Calculated properties

Nowotny chimney-ladder Mn15Si26
functional: revPBE+D3
formation energy: -0.65 eV atom⁻¹

CsLu7S11 (Cmce)
functional: HSE
formation energy: -2.21 eV atom⁻¹

NaI (Fm-3m)
functional: PBE0
formation energy: -1.43 eV atom⁻¹
measured: formation enthalpy = -288 kJ/mol, or -1.49 eV/atom (298 K)

CsCuZrS3 (Cmcm)
functional: vdW-DF3-opt2
formation energy: -1.39 eV atom⁻¹

manganosite (MnO)
functional: revTPSS
formation energy: -1.36 eV atom⁻¹
measured: formation enthalpy = -383 kJ/mol

Tl2Te (C2/c)
functional: AM05
formation energy: -0.26 eV atom⁻¹
measured: formation enthalpy = -19.2 kcal/mol (298 K)

kagome Fe3Sn2
functional: optB88-vdW
formation energy: 0.03 eV atom⁻¹

Sc5Ge3 (P63/mcm)
functional: MACE-MPA-0 (a learned potential that was trained on PBE), at its own relaxed structure and not DFT's
formation energy: -0.85 eV atom⁻¹

orthorhombic LiInS2
functional: vdW-DF3-opt2
formation energy: -0.99 eV atom⁻¹

LiZnP (F-43m)
functional: revPBE
formation energy: -0.56 eV atom⁻¹

Co2MnSn (Fm-3m)
functional: r²SCAN+D4
formation energy: -0.16 eV atom⁻¹
measured: formation enthalpy = -62.41 kJ/mol (powder, 298 K, high-temperature direct synthesis calorimetry)

cubic TiH2
functional: OFR2
formation energy: -0.55 eV atom⁻¹
measured: formation enthalpy = -144.4 kJ/mol, or -0.4987 eV/atom (powder, experimental value quoted from a compilation)

RuIn3 (P42/mnm)
functional: vdW-DF3-opt2
formation energy: -0.12 eV atom⁻¹

HgCr2S4 (Fd-3m)
functional: vdW-DF2
formation energy: -0.63 eV atom⁻¹

PbTaSe2 (P-6m2)
functional: r²SCAN
formation energy: -0.77 eV atom⁻¹

galena (PbS) (Fm-3m)
functional: optB88-vdW
formation energy: -0.64 eV atom⁻¹
measured: formation enthalpy = -0.518 eV/atom (298 K)

GdB6 (Pm-3m)
functional: r²SCAN
formation energy: -0.50 eV atom⁻¹

filled skutterudite CeOs4P12
functional: rVV10
formation energy: -0.57 eV atom⁻¹

TaCl3 (C2/m)
functional: r²SCAN+D3
formation energy: -1.48 eV atom⁻¹
measured: TaCl3 (phase not stated): formation enthalpy = -130.5 kcal/mol (298 K)

KZn4(BO3)3 (P2/c)
functional: HSEsol
formation energy: -2.10 eV atom⁻¹

delafossite CuCrO2
functional: HSE
formation energy: -1.72 eV atom⁻¹
measured: formation enthalpy = -670.8 kJ/mol (delafossite 3R, powder, 298 K, third-law analysis of literature emf data with measured heat capacity)

hashemite (BaCrO4)
functional: optB86b-vdW
formation energy: -2.61 eV atom⁻¹
measured: formation enthalpy = -1428 kJ/mol (298 K)

CuFeSe2 (P-42m)
functional: r²SCAN
formation energy: -0.39 eV atom⁻¹

Cs2SO4 (Pnma)
functional: HSE
formation energy: -1.94 eV atom⁻¹
measured: formation enthalpy = -2.167 eV/atom (298 K)